DFT results

PBEsol predicts that WMo3N4 in P-6m2 has a bulk modulus B of 391 GPa.
PET-OMat-S+D3(BJ) (machine-learned potential) gives In6Se3Te2S in Cm a bulk modulus B of 26 GPa.
PET-OMat-S (machine-learned potential) gives intermetallic HfPdBi in I4mm a bulk modulus B of 86 GPa.
PET-MAD-S 1.6 (machine-learned potential) gives Ga6N3P2As in P3m1 a bulk modulus B of 113 GPa.
PET-OMat-S (machine-learned potential) gives In3Al3P3Sb2As in P31m a bulk modulus B of 53 GPa.
PBE+D3(BJ) gives Be2IBr3 in Cm a bulk modulus B of 10 GPa.
PET-OMat-S (machine-learned potential) gives GaAlAsP in I212121 a bulk modulus B of 70 GPa.
r2SCAN+D3(BJ) gives HgZnSeS in R3m a bulk modulus B of 62 GPa.
PBEsol+D3 predicts that Zn2SO in P-4m2 has a bulk modulus B of 97 GPa.
Measurements on Zn (P63/mmc) find a bulk modulus of 63 GPa (hcp, 300 K, synchrotron XRD in diamond-anvil cell). PBEsol gives hcp Zn in P63/mmc (remark: doubtful: the pseudopotential, basis or grid may have caused an error) a bulk modulus B of 126 GPa.
MACE-MPA-0 (machine-learned potential) gives Ti2N2O in Cmc21 a bulk modulus B of 70 GPa.
PBEsol gives AlIn2GaO6 (aluminum indium gallium oxide) in R3 a bulk modulus B of 195 GPa.
GFN1-xTB (tight binding) gives ordered Sn0.25Ge0.375Si0.375 in Cm a bulk modulus B of 71 GPa.
r2SCAN gives LiAgTa2O6 (lithium silver tantalum oxide) in R32 a bulk modulus B of 164 GPa.
MACE-MPA-0 (machine-learned potential) gives TiCr2Mo3N6 (titanium chromium molybdenum nitride) in P-31m a bulk modulus B of 410 GPa.
EAM (force field) predicts that intermetallic CoPdNi in I4mm has a bulk modulus B of 164 GPa.
MACE-MPA-0 (machine-learned potential) gives IrNiSi2 in Pmc21 a bulk modulus B of 178 GPa.
Measurements on HfN (Fm-3m) find a bulk modulus of 306 GPa (rock salt). r2SCAN predicts that B1 hafnium mononitride has a bulk modulus B of 292 GPa.
PBE predicts that Sn2Ge3SeTe4 in Cm has a bulk modulus B of 29 GPa.
Stillinger-Weber (force field) gives ZnCd4S4Te in I-4m2 a bulk modulus B of 63 GPa.
PET-OMat-S (machine-learned potential) gives intermetallic PdNiIn3 in P3m1 a bulk modulus B of 89 GPa.
PBE+D3(BJ) predicts that TeSe11 in C2 has a bulk modulus B of 29 GPa.
In the lab, YCu (Pm-3m) shows a bulk modulus of 70.1 GPa (single crystal, from measured single-crystal elastic constants). rVV10 gives intermetallic YCu in Pm-3m a bulk modulus B of 73 GPa.
MACE-MPA-0 (machine-learned potential) predicts that Y4HfTi2SnO14 in C2/m has a bulk modulus B of 190 GPa.